## B1 lead(II) telluride, uniaxial [001] strain of -1.2%
LDA results
mean atomic volume: 32.2 A^3/atom
expt.: unstrained PbTe (Fm-3m): volume 33.73 Å³/atom (diffraction)

## Ba3Ru2CrO9 (space group #194)
PBE+U results
mean atomic volume: 13.5 A^3/atom

## RbCuSe (space group #216)
SevenNet-l3i5 (machine-learned potential) results
mean atomic volume: 28.9 A^3/atom

## α-thallium metal
GGA-PBEsol results
mean atomic volume: 28.7 A^3/atom
expt.: volume 28.04 Å³/atom (5 K, diffraction)

## CoAg3 (space group #65)
GGA-PBEsol results
mean atomic volume: 15.3 A^3/atom

## Pb2TiSiO6 (space group #123)
GGA-PBE results
mean atomic volume: 11.5 A^3/atom

## Nb4VC5 (space group #166), +1% (11-20) biaxial strain
GGA-PBEsol results
mean atomic volume: 10.7 A^3/atom

## WTe2 (tungsten telluride) (space group #62)
rVV10 results
mean atomic volume: 27.1 A^3/atom

## rock-salt tantalum monocarbide (space group #225)
GGA-PBEsol results
mean atomic volume: 11.0 A^3/atom
expt.: volume 11.04 Å³/atom (diffraction)

## RbBiS2 (space group #166)
MACE-MPA-0 (machine-learned potential) results
mean atomic volume: 29.7 A^3/atom

## 2H-copper(I) gallium oxide
GGA-PBE results
mean atomic volume: 11.4 A^3/atom
expt.: CuGaO2 (R-3m): volume 11.32 Å³/atom (diffraction)

## GaAl5As6 (space group #25), uniaxial [010] strain of +1%
GFN1-xTB (tight binding) results
mean atomic volume: 22.1 A^3/atom